DD-RSH-CAM run on SnMg6O8 (space group Fm-3m) finished: calculated widest gap near the Fermi level = 7.607 eV, calculated gap between filled and empty levels = 7.607 eV
AK13 run on Al2Ga3In3P8 (space group P-4), neutral Al vacancy (V(Al)) (site 2 of 2), 32 atoms/cell finished: calculated widest gap near the Fermi level = 2.156 eV, calculated gap between filled and empty levels = 0.000 eV
DFT-HSE06 run on Al3Ga3P4As2 (space group Cm), neutral Al vacancy (V(Al)) (next to 3 As and 1 P), 36 atoms/cell (remark: doubtful: a missing or small moment may come from starting with too little spin, or none) finished: calculated widest gap near the Fermi level = 1.601 eV, calculated gap between filled and empty levels = 0.000 eV
DFT-HSE06 run on Sr4TiCoO8 (space group Cmmm), As substituting for O (next to 1 Co), 1 in 16 finished: calculated widest gap near the Fermi level = 1.875 eV, calculated gap between filled and empty levels = 1.875 eV, net spin moment of the cell = 5 μB, largest spin moment on one atom = 3.036 μB
DFT-HSE06 run on PbGe2Br6 (space group R-3m) finished: calculated widest gap near the Fermi level = 2.872 eV, calculated gap between filled and empty levels = 2.872 eV
MGGAC run on TiSi2C3 (space group P3m1), Zr at the Ti position (Zr(Ti)), 1 in every 9 substituted finished: calculated widest gap near the Fermi level = 1.453 eV, calculated gap between filled and empty levels = 1.453 eV
GW (G0W0@r2SCAN) run on Sr4GeS5 (space group I4), In at the Sr position (In(Sr)), 1 in every 16 substituted (remark: doubtful: the cells may differ in a second way, such as a distortion that only some of them made, so their differences needn't come from the stated change) finished: calculated widest gap near the Fermi level = 1.309 eV, calculated gap between filled and empty levels = 1.309 eV
DFT-HSE06 run on chalcopyrite cadmium tin phosphide (space group I-42d), Se at the P position (Se(P)), 1 in every 16 substituted finished: calculated widest gap near the Fermi level = 0.921 eV, calculated gap between filled and empty levels = 0.000 eV; vs measured: undoped CdSnP2 (I-42d): band gap = 1.2 eV
DD-RSH-CAM run on pyrite-type zinc peroxide finished: calculated widest gap near the Fermi level = 6.683 eV, calculated gap between filled and empty levels = 6.683 eV; vs measured: ZnO2 (Pa-3): band gap = 4.6 eV (nanostructure, optical absorption)
RS-DDH run on ilmenite-type cadmium metastannate, Hf at the Sn position (Hf(Sn)), 1 in every 8 substituted finished: calculated widest gap near the Fermi level = 3.542 eV, calculated gap between filled and empty levels = 3.542 eV; vs measured: undoped CdSnO3 (ilmenite, R-3): band gap = 3.07 eV
r2SCAN+rVV10 run on Al3InP2As2 (space group P-4m2), neutral As-on-P antisite (As(P)), 32 atoms/cell finished: calculated widest gap near the Fermi level = 1.562 eV, calculated gap between filled and empty levels = 1.562 eV
DFT (LDA) run on PdRb3F5 (space group P4/mbm) finished: calculated widest gap near the Fermi level = 2.135 eV, calculated gap between filled and empty levels = 2.135 eV
HSE12s run on rhombohedral barium bismuthate (space group R-3), Se at the O position (Se(O)), 1 in every 18 substituted finished: calculated widest gap near the Fermi level = 1.220 eV, calculated gap between filled and empty levels = 1.220 eV
DFT (LDA) run on Cs2Cd2OSe2 (space group C2/m), P substituting for Se, 1 in 8 finished: calculated widest gap near the Fermi level = 0.972 eV, calculated gap between filled and empty levels = 0.000 eV
HISS run on ZnNaSO4F (space group C2/c), neutral O vacancy (V(O)) (site 2 of 2), 32 atoms/cell finished: calculated widest gap near the Fermi level = 6.519 eV, calculated gap between filled and empty levels = 6.519 eV
DFT-r2SCAN run on AuLaBaTe3 (space group Cmcm), neutral La vacancy (V(La)), 36 atoms/cell finished: calculated widest gap near the Fermi level = 1.141 eV, calculated gap between filled and empty levels = 0.000 eV
DFT-r2SCAN run on HgKC3N3S3 (space group P21/m) finished: calculated widest gap near the Fermi level = 2.355 eV, calculated gap between filled and empty levels = 2.355 eV
DFT-HSE06 run on Rb3K2AgSb2 (space group R-3m) finished: calculated widest gap near the Fermi level = 1.401 eV, calculated gap between filled and empty levels = 1.401 eV
DFT-HSE06 run on CsRbLi4Sb2 (space group Pmm2), neutral Rb vacancy, 32-atom cell (remark: doubtful: the k-mesh, or the interpolation on it, may be too coarse) finished: calculated widest gap near the Fermi level = 1.238 eV, net spin moment of the cell = 1 μB, largest spin moment on one atom = 0.076 μB
GW (G0W0@HSE06) run on hexagonal yttria (space group P-3m1), N at the O position (N(O)) (6-fold site), 1 in every 18 substituted finished: calculated widest gap near the Fermi level = 2.724 eV, calculated gap between filled and empty levels = 2.527 eV; vs measured: undoped Y2O3 (Ia-3): band gap = 5.6 eV (approximate value)
DFT-HSE06 run on SnAg2SSe2 (space group Cm), Hg at the Ag position (Hg(Ag)), 1 in every 12 substituted finished: calculated widest gap near the Fermi level = 0.591 eV, calculated gap between filled and empty levels = 0.000 eV
BLYP run on Al3Sc2YN6 (space group P-3m1), neutral Sc vacancy (V(Sc)), 48 atoms/cell (remark: doubtful: the moment doesn't fit the electron count, so bands are partly filled on this k-mesh) finished: calculated widest gap near the Fermi level = 0.293 eV, calculated gap between filled and empty levels = 0.000 eV
DFT-HSE06 run on NaO3Cl (space group P213), Mg at the Na position (Mg(Na)), 1 in every 8 substituted finished: calculated widest gap near the Fermi level = 5.365 eV, calculated gap between filled and empty levels = 0.441 eV, net spin moment of the cell = 1 μB, largest spin moment on one atom = 0.081 μB
DD-RSH-CAM run on Ag2ZnSiO4 (space group Pc), Re substituting for Zn, 1 in 4 finished: calculated widest gap near the Fermi level = 2.270 eV, calculated gap between filled and empty levels = 2.270 eV, net spin moment of the cell = 3 μB, largest spin moment on one atom = 1.738 μB